| Compound | Symmetry | Case | Method | Result | experiment |
|---|---|---|---|---|---|
| InAlO3 | P63/mmc | - | DFT-r2SCAN | mass density 5.80 g/cm3; ΔE vs. competing phases 33 meV per atom; E_coh per atom 5.44 eV/atom | - |
| Ba3ZnO4 | R-3c | element: O | r2SCAN, with a core hole | average O 1s core-electron binding energy (CEBE) in the core-hole approach 527.92 eV; largest O 1s core-level shift between any two sites 1.28 eV | - |
| Ca1 Ge2 Ru2 | I4/mmm | - | the RPA on formation and cohesion (on r2SCAN's orbitals) | formation energy in the random phase approximation -0.48 eV/atom; E_coh (RPA) 4.97 eV/atom | - |
| L12 FePt3 | Pm-3m | - | DFT-r2SCAN | largest local moment 3.61 μB; saturation magnetization 0.00 T; magnitude of the spin polarisation of the Fermi-level density of states 0.00 %; ferromagnetic stabilization energy relative to the lowest competing magnetic order -36 meV per magnetic atom | ordered moment = 3.3 μB (Cu3Au type, for Fe, 0 K, saturation moment); Fe0.25Pt0.75 (alloy, Fm-3m): saturation moment per atom = 0.94 μB (4.2 K, magnetization) |
| As2 S2 Te1 | C2/m | scheme: MBD, parts: chains | HSE06+TS | HSE06+TS chain binding energy 270 meV/Å | - |
| Cu1 Na1 Se2 | Pnnm | - | DFT-r2SCAN | net magnetization 0.00 μB/atom | - |
| Au2 In1 Rh1 | P4/mmm | - | DFT-HSE06 | Heyd–Scuseria–Ernzerhof (HSE06) bulk modulus B 158 GPa; elastic shear modulus μ at the HSE06 level 58 GPa; Young's modulus E from the HSE06 hybrid functional 154 GPa | - |
| Al2 O3 | Pbcn | ion: O, by: vacancy, directions: 1 | a learned potential (on structures that it relaxed and DFT didn't) | E_m(V_O) along the lowest-barrier path (MLIP) 1.35 eV | - |
| Ba2 Ce1 Mn1 O5 | Cmc21 | - | r2SCAN+U | largest local moment 3.96 μB; saturation magnetization 0.00 T; ferromagnetic stabilization energy relative to the lowest competing magnetic order -28 meV per magnetic atom | - |
| Ga2 O6 Sr3 | P21/c | - | r2SCAN0 | calculated smallest valence-to-conduction band separation at the same k-point 5.42 eV; mass density 4.68 g/cm3; ΔE vs. competing phases 82 meV per atom | - |
| S8 V5 | C2/m | - | DFT-r2SCAN | formation energy from the elements -1.20 eV/atom | - |
| NbV2O6 | P1 | - | r2SCAN+U | spin-spiral energy gain over the lowest collinear state 0.0 meV per magnetic atom; proportion of the spin-twist energy penalty cancelled by competing interactions 5 %; departure from collinearity between the closest mutually rotated neighbouring moments in the spiral 0.00 °; spin-spiral rotation angle per unit length 0 ° per nm | - |
| polar corundum FeGaO3 | - | - | DFT-r2SCAN | formation energy from the elements -1.85 eV/atom | - |
| Ir1 Zr2 | I4/mcm | - | DFT-r2SCAN | gravimetric H2 uptake in the first step 0.18 % | - |
| As4 Cd3 K2 Sn1 | Cm | - | r2SCAN+rVV10 | mass density 5.04 g/cm3; ΔE vs. competing phases -10 meV per atom; E_coh per atom 2.57 eV/atom; electronic density of states at the Fermi level N(E_F) 0.08 per eV per atom | - |
| Ca3CoMnO6 | C2/c | double counting: fixed, bands: pbesol, kelvin: 600 | PBEsol+DMFT at 600 K with a fixed double counting | percentage of magnetic-ion-derived states at the poorer edge of the DMFT gap E_g, reported as 0 if E_g is zero or set by a wide band 11 % | - |
| Ba2 O7 Si2 Zn1 | C2/c | - | derived from the RPA on the volume (on r2SCAN's orbitals) | RPA mass density 4.71 g/cm3 | Ba2 O7 Si2 Zn1 (C2/c): density = 4.75 g/cm³ (Eu-doped) |
| Pd7 Zn1 | Fm-3m | - | the RPA on formation and cohesion (on r2SCAN's orbitals) | E_coh (RPA) 3.50 eV/atom; formation energy in the random phase approximation -0.231 eV/atom | - |
| Hg2 I1 P1 | Pmma | - | HSE06+D3 | calculated bandgap energy 1.74 eV | - |
| Cr1 Hg1 O5 P1 | C2/c | - | r2SCAN+U | calculated smallest valence-to-conduction band separation at the same k-point 2.09 eV | - |
| Mn1 Sn4 Ti1 | P6222 | - | DFT-r2SCAN | mass density 7.33 g/cm3; ΔE vs. competing phases 36 meV per atom; E_coh per atom 3.60 eV/atom; electronic density of states at the Fermi level N(E_F) 0.43 per eV per atom | - |
| zabuyelite (Li2CO3) | - | - | DFT-r2SCAN | mass density 2.12 g/cm3; ΔE vs. competing phases -230 meV per atom; E_coh per atom 5.24 eV/atom | density = 2.11 g/cm³ (monoclinic) |
| Au5 Cu2 | I4/mmm | - | DFT-r2SCAN | formation energy from the elements -0.04 eV/atom | - |
| CaMgAsF | P4/nmm | - | DFT-r2SCAN | shear elastic modulus 29 GPa; E 75 GPa | - |